Calculated properties

Formula	Symmetry	System	Functional	Remark	Result	measured
Ti2HfSiC4	No. 156	-	BEEF-vdW	-	orientationally averaged effective hole mass (harmonic average) 1.208 m0	-
vanadium tantalum carbide VTaC	No. 11	in the unit cell of TiTaC	r²SCAN	-	mean density of states in a window of roughly ±0.2 eV centred on EF 0.393 states/eV per atom; ħω_p (directional average) 2.655 eV; orientationally averaged ρλ figure of merit 24.97 10⁻¹⁶ Ω m²	-
RhAlCl6	C2	-	rVV10	without LO-TO splitting	ω_max(Γ) 357 cm^-1	-
Ba3Sb2O8	No. 166	biaxial ε∥ = -2.4%, (0001) plane	PBEsol+D3	-	total energy per atom referenced to zero strain 7.456 meV atom⁻¹; average in-plane stress (tensile positive) -3.071 GPa	-
ScTaO4 (scandium orthotantalate)	No. 109	-	GGA-PBEsol	-	lowest optical-branch frequency at the BZ center (negative for an imaginary mode) 91.53 cm^-1; one-third of the trace of the high-frequency dielectric tensor 5.270; orientation-averaged phonon thermal conductivity at 300 K 9.006 W m⁻¹ K⁻¹; κL perpendicular to c at 300 K 8.417 W m⁻¹ K⁻¹; phonon thermal conductivity along the c-axis at 300 K 10.18 W m⁻¹ K⁻¹; average lattice thermal conductivity of the isotopically pure crystal at 300 K 9.008 W m⁻¹ K⁻¹	-
Ba4SeSH4	No. 65	-	B1WC	-	energy relative to the composition-weighted average of Ba2SeH2 and Ba2SH2 in their I4/mmm forms 3.831 meV atom⁻¹	-
La-Ni-Ga compound LaNiGa3	No. 107	-	GGA-PBEsol	-	ρλ along the c-axis 14.82 10⁻¹⁶ Ω m²	-
Cs2CaI4	I4/mmm	+1.6% biaxial strain in the (001) plane, other dimensions held	r²SCAN	without LO-TO splitting	ω_max(Γ) 167 cm^-1	-
Fe-Co-Sn compound Fe2CoSn	No. 216	-	GGA-PBEsol	-	θD from elastic constants 386.9 K	-
Rb2HOBr	P21/m	+1% uniaxial strain along [001]	r²SCAN	-	a 6.959 Å; lattice parameter b 4.453 Å; cell length c 9.016 Å; ρ_calc 3.357 g/cc; avg. NN distance rNN 2.141 Å; shortest Br–X distance (X in the first shell) 3.174 Å	Rb2HOBr (P21/m): a = 6.918, b = 4.483, c = 8.85 Å (single crystal, single-crystal X-ray diffraction, on the paper's own axes)
Sc-La compound ScLa2	No. 139	-	GGA-PBEsol	-	mean atomic volume 30.5 Å³/atom	-
Ta-Ag-Al compound TaAgAl	No. 107	in the unit cell of TaPtAl	r²SCAN	-	avg. NN distance rNN 2.684 Å; mean bond length between the Ag site and its 12 nearest neighbours 2.808 Å	-